DFT results

According to r2SCAN meta-GGA, Mg₂NiAl (No. 194) has a cell volume per atom of 16.6 Å³/atom. At the DFT (PBEsol) level, defect chalcopyrite HgGa₂Se₄ shows a cell volume per atom of 25.5 Å³/atom. At the mBEEF level, Ni2Ge3 (C2/c) shows a DOS near EF (about ±0.2 eV) of 0.353 states/eV per atom. According to LAK, YAu₂GaAl (No. 129) has a cell volume per atom of 20.2 Å³/atom. According to r2SCAN+rVV10, Na3CrF6 (P-31c) has a maximum local spin moment of 2.394 Bohr magnetons. According to r2SCAN meta-GGA, WPt₄ (No. 87) has a calculated band gap Eg of 0.00 eV. At the r2SCAN meta-GGA level, Al₈N₂AsP₃Sb₂ (No. 5) (fixed Ga₈N₂AsP₃Sb₂ cell) shows a mean nearest-neighbour (NN) spacing of 2.156 Å and an average distance from the Al site to its first coordination shell of 1.960 Å. At the HSE06 hybrid DFT level, Ga₄NP₃ (No. 156) (pressurized to 6 GPa) shows a calculated band gap Eg of 0.17 eV. At the r2SCAN+SOC level, Mn₂Rh₃Ge (No. 164) (pressurized to 6 GPa) shows a DOS near EF (about ±0.2 eV) of 0.245 states/eV per atom, a maximum local spin moment of 3.852 Bohr magnetons and a magnitude of the largest atomic orbital magnetic moment of 0.013 Bohr magnetons. At the r2SCAN meta-GGA level, LaYAl₂O₆ (No. 44) (pressurized to 6 GPa) shows an effective mass of electrons of 0.74 mₑ. According to vdW-DF, LiCd₂InSe₄ (No. 121) (biaxially strained by +1.5% in the (001) plane) has a calculated minimum direct band gap of 1.302 eV. At the MGGAC level, TaMoCo₅Pt (No. 123) (fixed TaMoCo₅Ni cell) shows a DOS near EF (about ±0.2 eV) of 0.356 states/eV per atom, a spin polarisation of the electronic states near the Fermi level of -12.23 % and a maximum local spin moment of 0.669 Bohr magnetons. According to HSE06+D3, p-chloranil (C₆Cl₄O₂) (biaxially strained by +1.5% in the (001) plane) (remark: doubtful) has a mh* (harmonic average over directions) of 2.672 mₑ. According to r2SCAN meta-GGA, Sr₄Zr₃TiO₁₂ (No. 123) (pressurized to 2 GPa) (remark: doubtful) has a mh* (harmonic average over directions) of 1.433 mₑ. According to MACE-MPA-0 (machine-learned potential), NaCdBr₃ (No. 148) (remark: without LO-TO splitting) has a highest optical phonon frequency at Γ of 147 cm^-1. Experimentally, unstrained TiAl2 (Cmmm) has a volume of 16.09 Å³/atom (diffraction). According to DFT (PBEsol), r-TiAl₂ (biaxially strained by -1.6% in the (100) plane) has a cell volume per atom of 15.2 Å³/atom. At the PET-OMat-S (machine-learned potential) level, Nb₄AgAlC₂ (No. 187) (remark: without LO-TO splitting) shows a highest optical phonon frequency at Γ of 639 cm^-1. According to GW (G0W0@PBEsol), Al₇PAs₂Sb₄ (No. 160) (pressurized to 2 GPa) has a calculated minimum direct band gap of 1.206 eV. At the PET-OMat-S (machine-learned potential) level, LuV4Cu3O12 (Im-3) shows a bulk modulus B0 of 208 GPa. At the HSE12s level, Ta3NbSi2 (Cmcm) shows a calculated band gap Eg of 0.00 eV. At the vdW-DF-C09 level, Ga2Al2B3N7 (Imm2) shows an effective mass of electrons of 0.60 mₑ. At the DFT (PBEsol) level, Mn₅Pb₂Al (No. 139) shows a DOS near EF (about ±0.2 eV) of 0.933 states/eV per atom, a spin polarisation of the electronic states near the Fermi level of -26.05 %, an elastic stiffness c11 of 168.2 GPa, an elastic stiffness c12 of 53.02 GPa, an elastic stiffness c13 of 67.19 GPa and an elastic stiffness c33 of 56.52 GPa. At the SOGGA level, In₄C₂SSe (No. 82) shows a bulk modulus B0 of 85 GPa. According to PBEsol+DMFT, Ni₂SSe₂ (No. 166) (pressurized to 6 GPa) has a largest persistent d-electron local moment in the paramagnet of 0.144 Bohr magnetons, a largest instantaneous d-shell magnetic moment of 1.081 Bohr magnetons and a quasiparticle mass enhancement of 1.295.